First-principles data

Crystal; Symmetry; Method; Remark; Average volume per atom [Å³/atom]; expt.
CsCl-type LaZn; Pm-3m; PET-MAD-S 1.6 (machine-learned potential); -; 26; volume 26.37 Å³/atom (diffraction)
zabuyelite (dilithium carbonate); -; PET-OMAD-S (machine-learned potential); -; 10; volume 9.88 Å³/atom (diffraction)
CoCuSi2; Pmc21; SevenNet-0 (machine-learned potential); doubtful: it relaxed to a cell whose proportions differ from the given one's by over 8%; 13; -
AgLi; #141; WC; -; 16; AgLi (Pm-3m): volume 15.90 Å³/atom (diffraction)
InGa2AuSb4; Pm; PBE; -; 31; -
In₂Li₂Rb₃CsCl₁₂; #160; r2SCAN; -; 27; -
Si₄Ge₃C; #215; SevenNet-l3i5 (machine-learned potential); -; 19; -
aluminium niobate; #65; MACE-MPA-0 (machine-learned potential); -; 11; -
Nb₃CN₂; #71; PBE; -; 11; -
ZnLiPTe₃Se; #1; PBEsol; doubtful: the cells may differ in a second way, such as a distortion that only some of them made, so their differences needn't come from the stated change; 28; -
w-BN; P63mc; PBE; -; 6; BN (F-43m): volume 5.91 Å³/atom (diffraction)
TiHfGe₂Si₂; #22; MACE-MPA-0 (machine-learned potential); -; 16; -